Zr3AlN in Cmcm, Pb substituting for Zr (Pb(Zr)) (14-fold site), x_Pb = 5.56% by r2SCAN+rVV10 => density of states within about 0.4 eV of the Fermi energy 0.554 states/eV per atom
W2SSeTe2 in P3m1, As substituting for Se (As(Se)), site fraction 1/4 by DFT-HSE06 => calculated HOMO-LUMO energy gap ΔE_HL 0.000 eV
Mg3Ni2In2 in R-3m, (10-11) surface, 11.5 Å film by r2SCAN+rVV10 => density of states within about 0.2 eV of the Fermi energy 0.446 states/eV per atom
NaAuI4O12 in P1, Zr substituting for I (Zr(I)) (site 2 of 4), site fraction 1/8 by DFT-r2SCAN (remark: doubtful) => calculated widest gap in the density of states around E_F 1.009 eV; vs expt.: undoped NaAuI4O12 (P1): band gap = 2.6 eV
TiAuCu2 in Fm-3m by PBEsol+DMFT => calculated E_gap 0.00 eV
Mg4Rh7As6 in Im-3m, Zn substituting for Mg, 1 in 8 by DFT-r2SCAN => density of states within about 0.4 eV of the Fermi energy 0.337 states/eV per atom
RbKSe5 in Cm, neutral Se vacancy defect (Vac(Se)) (5-fold site), 28-atom supercell, referenced to the pure elements by PET-OMAD-S+D3(BJ) (machine-learned potential) => ΔE_f 0.78 eV
Rb2PdF2Cl2 in Pmm2 by DFT-r2SCAN => a-axis lattice constant 3.926 angstrom, length of lattice vector b 6.783 angstrom, c 6.776 angstrom